## Au1 I3 Rb1 in #12
DFT (PBEsol) results
unit-cell edge length a: 13.342 Å
b: 7.897 Å
length of lattice vector c: 8.425 Å
unit-cell angle β: 118.51 degrees
measured: a = 13.447, b = 7.873, c = 8.767 Å (single crystal, 200 K, single-crystal X-ray diffraction, on the paper's own axes)

## Cu2 Rb1 S4 V1 in #40
RPBE results
formation energy per atom: -0.82 eV atom⁻¹

## Ge3 Zr5 in #193
rev-vdW-DF2 results
atomic volume: 19.6 A^3/atom

## CsVO<sub>3</sub> (cesium vanadium trioxide) in #57
optB86b-vdW results
atomic volume: 19.0 A^3/atom
measured: volume = 19.11 Å³/atom (diffraction)

## ThSi2-type barium digermanide in #141
DFT (PBEsol) results
unit-cell edge length a: 4.718 Å
length of lattice vector c: 14.604 Å
measured: a = 4.755, c = 14.731 Å (diffraction)

## TmAu2 in I4/mmm
PBE0 results
formation energy per atom: -0.92 eV atom⁻¹

## cadmium thiochromite thiospinel
OFR2 results
unit-cell edge length a: 10.206 Å
measured: a = 10.247 Å (cubic spinel, 300 K, X-ray diffraction)

## cubic titanium(IV) carbide
DFT-LDA results
K<sub>0</sub>: 283 GPa
measured: bulk modulus = 242 GPa (cubic, polycrystal, 293 K)

## BiO(IO<sub>3</sub>) (bismuthyl iodate) in #29, cell and ions relaxed in r2SCAN+rVV10
HSE06 with spin-orbit coupling results
calculated bandgap energy: 3.30 eV
measured: optical gap = 3.17 eV (powder, indirect, hydrothermal 72 h, 52 nm crystallites, diffuse reflectance Tauc plot)

## Cs1 S2 Sb1 in #14, cell and ions relaxed in r2SCAN+rVV10
hybrid DFT (HSE06) results
calculated min. direct gap: 2.79 eV

## rock-salt calcium monotelluride, cell and ions relaxed in r2SCAN+rVV10
DD-RSH-CAM with spin-orbit coupling results
calculated bandgap energy: 2.43 eV
measured: optical gap = 4.1 eV

## I1 S1 Sc1 in #59, cell and ions relaxed in r2SCAN+rVV10
G0W0@PBE results
calculated bandgap energy: 3.24 eV

## MnBr<sub>2</sub> (manganous bromide) in #164
optB88-vdW results
spin moment per Mn atom: 4.38 μ_B
measured: ordered moment = 5 μB (trigonal, for Mn, 1.35 K)

## roquesite (copper indium disulfide)
B3LYP results
calculated bandgap energy: 1.41 eV
measured: band gap = 1.5 eV (optical absorption and thermoreflectance)

## BaMnO<sub>3</sub> (barium manganese trioxide) in #186
r²SCAN+D3 results
atomic volume: 13.4 A^3/atom
measured: BaMnO3 (P63/mmc): volume = 13.03 Å³/atom (diffraction)

## orthorhombic perovskite terbium scandate
r²SCAN+D4 results
remark: 4f levels left out
calculated min. direct gap: 5.09 eV
measured: TbScO3 (Pnma): band gap = 5.61 eV (film, ellipsometry)

## cotunnite-type calcium dihydride
optB86b-vdW results
formation energy per atom: -0.67 eV atom⁻¹
measured: formation enthalpy = -186.2 kJ/mol (298 K)

## C40 tantalum disilicide in #181
PET-MAD (a learned potential that was trained on r²SCAN), at its own relaxed structure and not DFT's results
formation energy per atom: -0.46 eV atom⁻¹
measured: formation enthalpy = -119.3 kJ/mol, or -0.4122 eV/atom (hexagonal)

## Na<sub>3</sub>Li(SO<sub>4</sub>)<sub>2</sub>·6H<sub>2</sub>O in #161
DFT (r2SCAN) results
atomic volume: 9.5 A^3/atom

## rock-salt NaBr in Fm-3m
B3LYP results
Debye temperature T<sub>D</sub>: 210 K
measured: Debye temperature = 224.6 K (from elastic constants, ultrasonic elastic constants at low temperature)

## rock-salt europium sulphide
HSEsol results
K<sub>0</sub>: 55 GPa
measured: bulk modulus = 61 GPa (high-pressure compression)

## Ti5Si3 in P63/mcm
rVV10 results
spin moment per Ti atom: 0.00 μ_B

## cubic perovskite barium metatitanate
r²SCAN+D3 results
formation energy per atom: -3.45 eV atom⁻¹
measured: BaTiO3 (P4mm): formation enthalpy = -1660 kJ/mol (298 K, Barin's thermochemical tables)

## tetragonal CsAuCl<sub>3</sub> perovskite in #139
DFT (r2SCAN) results
crystal cohesive energy: 2.85 eV atom⁻¹